Simulation summary

Within DFT-LDA, a Lu$_2$Ni$_2$Al(011) slab (Immm) (no spin) is found to have a vacuum work function of 3.45 eV. Within r²SCAN+rVV10, Ba$_2$PtCu (Amm2) is found to have a bulk modulus B$_0$ of 33 GPa. B at an interstitial site (B$_{i}$) in Ti$_2$AlN MAX phase was studied in r2SCAN meta-GGA, where its B–host binding energy for a single guest atom equals -0.89 eV, its relaxation volume Ω$_{rel}$ of an interstitial boron atom equals 0.0 Å3 and its net spin moment change of the simulation cell after inserting one boron atom equals 0.00 Bohr magnetons. Mg on the Sc site (Mg$_{Sc}$) in Ba$_3$ScBi$_3$ (Cmce) was studied in the study of a defect (r²SCAN+rVV10, against HSE06's band edges, with one trapped carrier's self-interaction removed), where its defect formation energy E$_f$ (E$_F$ at midgap, most favorable chemical potentials) equals 0.20 eV. Within r²SCAN+rVV10, CuZnGaSe$_3$ (I$\bar{4}$2d) is found to have a bulk modulus B$_0$ of 71 GPa. La$_5$NiAu$_2$ (Pbam) was studied in r²SCAN+rVV10, where its formation energy per atom equals -0.50 eV atom⁻¹. Within r2SCAN meta-GGA, CaNbB$_4$ (P6/mmm) is found to have a surface energy of the most stable facet and termination in the B-rich limit of 1.43 J m-2 and an electron work function for the energetically most favorable surface orientation and termination in the boron-rich limit of 4.05 eV. Within HSE06 with spin-orbit coupling where it matters, averaged at 300 K, over all directions, ordered Cd$_{0.75}$Zn$_{0.25}$Te (P$\bar{4}$3m) is found to have an average hole effective mass (HSE06) of 0.54 m0. CuInSiS4 (I-4) was studied in r²SCANh, where its theoretical smallest valence-to-conduction band separation at the same k-point equals 2.69 eV, its theoretical band gap with SOC equals 2.62 eV, its density equals 3.65 g/cc and its decomposition energy (negative if stable) equals -7 meV per atom. Within r2SCAN meta-GGA, Zn2TaN3 (Cmc21) is found to have a density of 7.78 g/cc, a decomposition energy (negative if stable) of -107 meV per atom and a cohesive energy E$_c$ of 4.90 eV atom⁻¹. LaIn15Sb16 (Cm) was studied in r²SCAN+rVV10, where its density equals 5.63 g/cc, its decomposition energy (negative if stable) equals 65 meV per atom and its cohesive energy E$_c$ equals 2.97 eV atom⁻¹. Within r2SCAN meta-GGA, a V$_6$IrAl(211) slab (Pm$\bar{3}$) is found to have a surface energy of 2.97 J m-2. Within r²SCANh, Zn$_{15}$SnSi$_{16}$As$_{16}$P$_{16}$ (C2) is found to have a theoretical band gap E$_g$ of 0.64 eV. Within r2SCAN meta-GGA, a perovskite BaSnO$_3$(210) slab is found to have a surface energy of 1.41 J m-2. Within r2SCAN meta-GGA, tetragonal SrSnO3 (I4/mcm) is found to have a density of 6.37 g/cc, a decomposition energy (negative if stable) of 7 meV per atom and a cohesive energy E$_c$ of 5.16 eV atom⁻¹. As measured, SrSnO3 (orthorhombic, Pnma) has a density of 6.56 g/cm³ (powder, X-ray density). Within r²SCAN+U, BaCo$_2$(AsO$_4$)$_2$ (R$\bar{3}$) is found to have a V/N of 13.1 Å3/atom. When it is measured, the volume is 13.08 Å³/atom (293 K, diffraction).